DFT results

Formula & Space group & System & Functional & Cell volume per atom [Å3/atom] & expt. \\
\hline
CuAu-ordered copper indium sulfide & - & under uniaxial strain of -1% in the [110] direction & rMS-RPBEl & 22 & unstrained CuInS2 (I-42d): volume 21.04 Å³/atom (diffraction) \\
magnesium acetylide & P4$_{2}$/mnm & -0.8% biaxial strain parallel to (001) & HSE06 hybrid DFT & 13 & - \\
BaO$_{6}$PtRu & P312 & - & DFT (PBEsol) & 15 & - \\
indium selenide bromide & P3m1 & - & r²SCAN+D3(BJ) & 28 & - \\
Sn5SiC4 & R3m & at 4 GPa & r²SCAN+rVV10 & 16 & - \\
CoNi$_{2}$PtSi$_{4}$ & Pmm2 & - & DFT (PBEsol) & 12 & - \\
Nb5Ni & P4/mmm & - & PET-OMat-S (machine-learned potential) & 17 & Nb5Ni (Fd-3m): volume 16.44 Å³/atom (diffraction) \\
CoNbRu & P6$_{3}$/mmc & - & r2SCAN meta-GGA & 14 & - \\
CsKMg$_{4}$Na$_{2}$P$_{4}$ & I4mm & - & DFT (PBEsol) & 25 & - \\
Al$_{6}$Co$_{5}$ & Immm & - & r2SCAN meta-GGA & 12 & - \\
CuFSSr & P4/nmm & - & BLYP+D3(BJ) & 17 & volume 16.94 Å³/atom (diffraction) \\
CoPd3 & P63/mmc & - & r²SCAN+rVV10 & 14 & - \\
Al$_{4}$In$_{2}$PSb$_{5}$ & P3m1 & - & r2SCAN meta-GGA & 30 & - \\
CdZn2STe2 & C222 & +2% biaxial strain in the (001) plane & DFT (PBEsol) & 24 & - \\
Cu$_{7}$Ni$_{2}$Sn$_{3}$ & Imm2 & - & MACE-MPA-0 (machine-learned potential) & 14 & - \\
BiIn$_{2}$O$_{6}$Y & P$\bar{6}$m2 & - & SevenNet-l3i5 (machine-learned potential) & 15 & - \\
monoclinic Ge3SeSTe & C2/c & - & r2SCAN meta-GGA & 23 & - \\
Br$_{2}$I$_{2}$Pt & Cmmm & - & rev-vdW-DF2 & 30 & - \\
CoFe$_{3}$MnNi & P4mm & -1.6% biaxial strain parallel to (001) & PET-OMat-S (machine-learned potential) & 11 & - \\
VMoNi8 & P4/m & +1.6% uniaxial strain along [100] & DFT (PBEsol) & 11 & - \\
Ba$_{3}$Ge$_{4}$ & Immm & at p = 3 GPa & PET-OMAD-S (machine-learned potential) & 28 & Ba3Ge4 (Cmmm) at ambient pressure: volume 31.12 Å³/atom (diffraction) \\
In2Al5As6Sb & R3m & +1.5% uniaxial strain along [1-100] & DFT (PBEsol) & 25 & - \\
Ga$_{5}$Ru$_{4}$Zn & P4/mmm & - & r2SCAN meta-GGA & 14 & - \\
Y2ZnIn & Imm2 & - & r2SCAN meta-GGA & 25 & - \\